Formula, Space group, Functional, Result, measured
AgTlSe2, "P-31m, No. 162", OFR2, lattice parameter a 10.192 angstrom; c-axis lattice parameter 7.335 angstrom, "a = 9.7, c = 8.25 Å (diffraction)"
cubic perovskite SrGeO3, -, DFT (r2SCAN), lattice parameter a 3.806 angstrom, -
hübnerite (WMnO4), -, PBE0, lattice parameter a 4.825 angstrom; lattice parameter b 5.788 angstrom; c-axis lattice parameter 4.981 angstrom; lattice angle β 91.12 deg, "a = 4.824, b = 5.75, c = 4.99 Å (on the paper's own axes)"
antifluorite Li2Te, Fm-3m, DFT (r2SCAN), lattice parameter a 6.531 angstrom, "a = 6.5 Å (fluorite, X-ray diffraction)"
Tl2TeI6, "P21/c, No. 14", DFT (r2SCAN), lattice parameter a 7.859 angstrom; lattice parameter b 8.567 angstrom; c-axis lattice parameter 13.714 angstrom; lattice angle β 124.25 deg, "a = 7.765, b = 8.174, c = 13.756 Å (X-ray powder diffraction, on the paper's own axes)"
La5Si3, "I4/mcm, No. 140", DFT-LDA, lattice parameter a 7.869 angstrom; c-axis lattice parameter 13.379 angstrom, "a = 7.976, c = 14.107 Å (diffraction)"
NaInTe2, I4/mcm, revTPSS, lattice parameter a 8.276 angstrom; c-axis lattice parameter 7.166 angstrom, "a = 8.33, c = 7.27 Å"
IrSi3, "P63mc, No. 186", B3LYP, lattice parameter a 4.788 angstrom; c-axis lattice parameter 6.602 angstrom, "a = 4.35, c = 6.63 Å (hexagonal)"
Fe2As, P4/nmm, revPBE+D3, lattice parameter a 3.530 angstrom; c-axis lattice parameter 5.846 angstrom, "a = 3.63, c = 5.97 Å (Cu2Sb type)"
Al2NiY, "Cmcm, No. 63", LAK, lattice parameter a 4.069 angstrom; lattice parameter b 10.397 angstrom; c-axis lattice parameter 6.865 angstrom, -
MoPt2-type Pt2V, "Immm, No. 71", DFT (PBE), lattice parameter a 2.745 angstrom; lattice parameter b 3.817 angstrom; c-axis lattice parameter 8.422 angstrom, "a = 2.724, b = 8.302 Å (X-ray powder diffraction, on the paper's own axes)"
Ta2Ba3Se9, "P21/c, No. 14", r2SCAN+D3, lattice parameter a 7.363 angstrom; lattice parameter b 12.405 angstrom; c-axis lattice parameter 17.609 angstrom; lattice angle β 97.37 deg, "a = 7.358, b = 12.374, c = 17.593 Å (monoclinic Ba3TM2Se9 type, 273 K, single-crystal XRD, on the paper's own axes)"
ZrW2O8, P213, DFT (PBE), lattice parameter a 9.285 angstrom, "a = 9.155 Å (302 K, diffraction)"
chalcocyanite (CuSO4), -, r2SCAN+U, lattice parameter a 8.424 angstrom; lattice parameter b 6.659 angstrom; c-axis lattice parameter 4.842 angstrom, "a = 8.396, b = 6.676, c = 4.827 Å (100 K, diffraction, on the paper's own axes)"
Fe7C3, Pnma, AM05, lattice parameter a 4.435 angstrom; lattice parameter b 6.741 angstrom; c-axis lattice parameter 11.549 angstrom, "a = 4.537, b = 6.892, c = 11.913 Å (diffraction, on the paper's own axes)"
SnMgSrSe4, "Fdd2, No. 43", DFT (PBEsol), lattice parameter a 21.595 angstrom; lattice parameter b 21.856 angstrom; c-axis lattice parameter 13.337 angstrom, "a = 21.76, b = 21.858, c = 13.406 Å (293 K, diffraction, on the paper's own axes)"
NaBa2Cu3S5, C2/m, r2SCAN+D3, lattice parameter a 16.397 angstrom; lattice parameter b 5.474 angstrom; c-axis lattice parameter 10.336 angstrom; lattice angle β 98.45 deg, -
Ag2NbS8P2, "Pnma, No. 62", r2SCAN-L, lattice parameter a 12.396 angstrom; lattice parameter b 26.705 angstrom; c-axis lattice parameter 6.816 angstrom, "a = 12.219, b = 26.372, c = 6.752 Å (diffraction, on the paper's own axes)"
alpha-IrV, -, PBE0, lattice parameter a 5.724 angstrom; lattice parameter b 6.730 angstrom; c-axis lattice parameter 2.821 angstrom, "a = 5.791, b = 6.756, c = 2.796 Å (diffraction, on the paper's own axes)"
Bi2Sr2O5, "Pnma, No. 62", DFT (PBE), lattice parameter a 14.708 angstrom; lattice parameter b 6.229 angstrom; c-axis lattice parameter 7.747 angstrom, "a = 14.307 Å (powder XRD, on the paper's own axes)"
ScSI, Pmmn, r2SCAN0, lattice parameter a 3.916 angstrom; lattice parameter b 5.068 angstrom; c-axis lattice parameter 9.379 angstrom, -
rock-salt RbI, -, BEEF-vdW, lattice parameter a 7.563 angstrom, "a = 7.342 Å (fcc, 298 K)"
cubic Li2S, -, DFT (r2SCAN), lattice parameter a 5.697 angstrom, a = 5.72 Å (cF12)
NdTe2, "P4/nmm, No. 129", revPBE, lattice parameter a 4.552 angstrom; c-axis lattice parameter 9.217 angstrom, "a = 4.413, c = 9.026 Å (diffraction)"